How well do first-principles methods describe Sr5(BO3)3Cl (C2221)?

Volume. Calculations give 14.71 Å³/atom with PBE0 and 14.68 Å³/atom with r²SCAN. Experiment gives 14.64 Å³/atom (diffraction).